Simulation summary

cubic barium iron rhenium oxide Ba₂FeReO₆ (Fm-3m) by r2SCAN meta-GGA → atomic volume 13.1 Å3/atom
monoclinic calcium manganese oxide Ca₅MnO₆ (C2/m) by r2SCAN meta-GGA → atomic volume 13.2 Å3/atom
α-iodic acid by r2SCAN+D4 → atomic volume 12.2 Å3/atom [expt.: volume 12.63 Å³/atom (diffraction)]
orthorhombic FeCoNi₃ intermetallic (Cmcm) by OFR2 → atomic volume 10.6 Å3/atom
orthorhombic NbWMo intermetallic (Fmm2) by r2SCAN meta-GGA → atomic volume 16.4 Å3/atom
hexagonal indium hafnium nitride InHf₃N₂ (P-6m2) by r2SCAN meta-GGA → atomic volume 15.0 Å3/atom
orthorhombic BaPd₂Sn intermetallic (Pnma) by r2SCAN+rVV10 → atomic volume 23.9 Å3/atom
alpha-strontium pyrovanadate (P-1) by HSE06 hybrid DFT → atomic volume 14.8 Å3/atom [expt.: Sr2V2O7 (P41): volume 14.50 Å³/atom (diffraction)]
tetragonal Ag1 Ba1 F1 Se1 (P4/nmm) by r2SCAN meta-GGA → atomic volume 22.5 Å3/atom
orthorhombic nickel uranium selenide NiUSe₃ (Pnma) by r2SCAN meta-GGA → atomic volume 21.4 Å3/atom
triclinic In3 Sb1 Se6 (P-1) by r2SCAN+rVV10 → atomic volume 28.6 Å3/atom
orthorhombic C1 Cl1 N3 Nd2 (Cmmm) by r2SCAN+rVV10 → atomic volume 17.1 Å3/atom
tetragonal B4 C3 Ni4 Y3 (I4/mmm) by r2SCAN meta-GGA → atomic volume 11.5 Å3/atom [expt.: volume 11.59 Å³/atom (diffraction)]
rhombohedral aluminum iridium oxide Al₆IrO₁₂ (R-3) by r2SCAN meta-GGA → atomic volume 9.0 Å3/atom
tetragonal ytterbium selenide YbSe₂ (I4/mcm) by r2SCAN meta-GGA → atomic volume 23.4 Å3/atom
trigonal bismuth gallium sulfide Bi₄Ga₂S₉ (P-3c1) by HSE06+D3 → atomic volume 23.1 Å3/atom